First-principles data

| Crystal | Symmetry | System | Method | Remark | Result | measured |
|---|---|---|---|---|---|---|
| monoclinic PtICl | No. 15 | - | r2SCAN+D4 | - | crystal density 6.75 g/cm3; energy relative to competing phases 48 meV/atom | - |
| B20 RhGe | P213 | - | PBE | - | G 49 GPa; Young's modulus (Y) 126 GPa | - |
| defect chalcopyrite CdGa2Se4 | - | - | HSEsol | - | volume 25.2 Å^3/atom | volume = 25.28 Å³/atom (diffraction) |
| monoclinic LiS4 | No. 5 | - | r2SCAN | - | magnetic moment 0.00 Bohr magnetons per atom | - |
| V3CAs | Cmcm | - | r2SCAN | - | crystal density 6.65 g/cm3; energy relative to competing phases 23 meV/atom; atomisation energy per atom 5.50 eV atom⁻¹; density of states at the Fermi level 0.66 per eV per atom | - |
| TlMo3Se3 | P63/m | - | PBEsol | - | crystal density 7.91 g/cm3 | - |
| BaI2O6 | C2/c | - | PBE | - | volume 19.8 Å^3/atom | - |
| BiZrF7 | Cmcm | - | HSE06 | - | computed energy band gap 6.58 eV | - |
| trigonal Mg2SnF6 | No. 162 | - | r2SCAN | - | magnetic moment 0.00 Bohr magnetons per atom | - |
| cubic NaSbO3 | No. 227 | - | r2SCAN+rVV10 | - | magnetic moment 0.00 Bohr magnetons per atom | - |
| orthorhombic CaMn2F6 | No. 71 | - | r2SCAN | - | volume 12.1 Å^3/atom | - |
| monoclinic Sr2Sm2Zr3F22 | No. 12 | - | PBE0 | - | crystal density 3.31 g/cm3; energy relative to competing phases 28 meV/atom | - |
| NaNi3CoO5 | P2/m | - | r2SCAN | - | formation enthalpy -1.28 eV atom⁻¹ | - |
| monoclinic Eu2O2(SO4) | No. 15 | - | PBE | - | crystal density 6.20 g/cm3; energy relative to competing phases -40 meV/atom; atomisation energy per atom 5.18 eV atom⁻¹; density of states at the Fermi level 1.03 per eV per atom | - |
| orthorhombic SrP2N4 | No. 44 | - | r2SCAN | - | magnetic moment 0.00 Bohr magnetons per atom | - |
| monoclinic MnFeF6 | No. 14 | - | r2SCAN+U | - | crystal density 3.67 g/cm3; energy relative to competing phases 3 meV/atom | - |
| trigonal Li2CeAs2 | No. 164 | - | r2SCAN | - | crystal density 4.68 g/cm3; energy relative to competing phases 11 meV/atom; atomisation energy per atom 3.72 eV atom⁻¹ | - |
| cubic Cs2NiVF6 | No. 225 | - | r2SCAN | - | highest magnetic moment on any atom 2.35 Bohr magnetons; J_s 0.39 T; energy by which FM order is favored over the best competing order 6 meV per magnetic atom | - |
| trigonal CoAs2O6 | No. 162 | - | r2SCAN+U | - | formation enthalpy -1.44 eV atom⁻¹ | - |
| orthorhombic ScHfIr8 | No. 38 | spin polarisation off | r2SCAN | - | volume 15.0 Å^3/atom | - |
| monoclinic PtSiS | No. 4 | point defect V(S) | r2SCAN, against HSE06's band edges | - | donor ionisation energy (E_C − E_D) 0.85 eV; min(E_T − E_V, E_C − E_T) for the deepest defect level 0.68 eV | - |
| tetragonal CsAgO | No. 139 | - | r2SCAN+rVV10 | - | G 10 GPa; Young's modulus (Y) 26 GPa | - |
| triclinic Ra2PbSn2S5 | No. 2 | - | r2SCAN+rVV10 | the crystal is unstable | reaction energy for loss of solid sulfur 1.20 eV per S atom | - |
| double perovskite Cs2KBiF6 | - | - | r2SCAN+rVV10 | - | formation enthalpy -2.89 eV atom⁻¹ | - |